Calculated properties

Calculations on half-Heusler ZrNiSn in F-43m with r²SCAN0 yield an aggregate shear modulus of 88.8 GPa, a Young's modulus (isotropic average) of 220 GPa, an isotropic Poisson ratio ν of 0.239, an elastic constant C11 of 276 GPa, an elastic constant C12 of 73.4 GPa and an elastic constant C13 of 73.4 GPa. In the lab, it shows a shear modulus of 85 GPa (half-Heusler, isotropic polycrystal, printed as c44, RUS), a Young's modulus of 214 GPa (half-Heusler, polycrystal, PECS sintered, RUS) and a Poisson's ratio of 0.262 (half-Heusler, polycrystal, RUS). With r²SCAN, Reuss's bound at 300 K, we obtain for Ti2InC in P63/mmc a B_0 of 132 GPa. When it is measured, the bulk modulus is 148 GPa (MAX phase). Calculations on half-Heusler TiPtSn in F-43m with LAK yield a calculated min. direct gap of 1.67 eV. Calculations on Ti3AlC2 in P63/mmc with HSE06+D3 yield an aggregate shear modulus of 164 GPa, a Young's modulus (isotropic average) of 383 GPa, an isotropic Poisson ratio ν of 0.171, an elastic constant C11 of 437 GPa, an elastic constant C12 of 87.7 GPa and an elastic constant C13 of 83.3 GPa. In experiments on it, the shear modulus is 124 GPa (295 K, pulse-echo ultrasound), the Young's modulus is 306 GPa and the Poisson's ratio is 0.2. With vdW-DF3-opt2, we obtain for gamma-TiAl in P4/mmm a heat of formation of -0.41 eV per atom. Experimentally, TiAl (P4/mmm) has a formation enthalpy of -0.377 eV per atom. Calculations on HoCoO3 in Pnma with r²SCAN+U yield an average volume per atom of 10.1 Å³/atom. In experiments on it, the volume is 10.27 Å³/atom (diffraction). With HSEsol, we obtain for wurtzite ZnO in P63mc a θ_Debye of 419 K. Experimentally, ZnO (P63mc) has a Debye temperature of 410 K (zincite, polycrystal, 298 K, from elastic constants, 99% dense). With DFT (PBE), we obtain for CsYCdSe3 in Cmcm a unit-cell parameter a of 4.300 Å, a unit-cell edge length b of 16.365 Å and a unit cell dimension c of 11.206 Å. Measurements on CsYCdSe3 (Cmcm) find a = 4.239, b = 15.819, c = 11.064 Å (153 K, diffraction, on the paper's own axes). With OFR2, we obtain for rock salt NbC a B_0 of 310 GPa. In the lab, it shows a bulk modulus of 300 GPa (ultrasonic). Calculations on Ba3Bi2TeO9 in P-3c1 with BLYP yield an average volume per atom of 17.7 Å³/atom. As measured, it has a volume of 16.41 Å³/atom (diffraction). Calculations on claudetite (As2O3) with HSE06 hybrid DFT yield a calculated bandgap of 5.39 eV. In experiments on it, the band gap is 4.0 eV (monoclinic). Calculations on omeiite (OsAs2) in Pnnm with r²SCAN+rVV10 yield an average volume per atom of 16.9 Å³/atom. When it is measured, the volume is 16.66 Å³/atom (298 K, diffraction). Calculations on NiSO4 in Cmcm with BEEF-vdW yield a heat of formation of -1.10 eV per atom. In the lab, NiSO4 (Cmcm) shows a formation enthalpy of -873.2 kJ/mol, or -1.508 eV/atom (orthorhombic, 298 K). With DFT (PBE), we obtain for cubic Laves phase GdRh2 a heat of formation of -0.71 eV per atom. Experiment gives it a formation enthalpy of -196 kJ/mol (give or take 0.017, by direct synthesis calorimetry). With MS2, we obtain for chalcopyrite CdSnAs2 in I-42d an elastic constant C33 of 72.0 GPa, an elastic constant C44 of 31.5 GPa and an elastic constant C66 of 31.4 GPa. Calculations on Pb2NbO2(SeO3)2Cl in P21 with HSE06 hybrid DFT yield an average volume per atom of 17.3 Å³/atom. Measurements on it find a volume of 16.40 Å³/atom (293 K, diffraction). Calculations on Hf5Sn3 in P63/mcm with PBE0 yield a unit-cell parameter a of 8.409 Å and a unit cell dimension c of 5.705 Å. Measurements on Hf5Sn3 (P63/mcm) find a = 8.39 Å (Mn5Si3 type). Calculations on K3B6O10Cl in R3m with revTPSS yield a unit-cell parameter a of 10.126 Å and a unit cell dimension c of 9.003 Å. Experimentally, it has a = 10.075, c = 8.864 Å (296 K, diffraction). Calculations on alpha-BiB3O6 in C2 with PBE+D3 yield an average volume per atom of 11.5 Å³/atom. In the lab, it shows a volume of 11.13 Å³/atom (diffraction). Calculations on Bi2MoO6 in P21/c with BLYP (remark: it relaxed far from the starting structure) yield a heat of formation of -1.71 eV per atom. Calculations on Gd(NO3)(OH)2 in P21 with revPBE (remark: it relaxed far from the starting structure) yield an average volume per atom of 11.6 Å³/atom. Measurements on it find a volume of 10.11 Å³/atom (296 K, diffraction). Calculations on K3Cr2P3S12 in P21/c with vdW-DF2 yield a unit-cell parameter a of 9.967 Å, a unit-cell edge length b of 12.291 Å, a unit cell dimension c of 19.996 Å and an angle between the a and c axes of 114.21 degrees. Calculations on red bronze KMo3O9 with r²SCAN0 yield an average volume per atom of 13.6 Å³/atom. Measurements on KMo3O9 (C2/m) find a volume of 13.59 Å³/atom (diffraction). With revPBE, we obtain for 1T-ZrSe2 in P-3m1 (remark: it relaxed far from the starting structure; the highest of several in any direction) a LO(Γ) frequency of 246 cm⁻¹.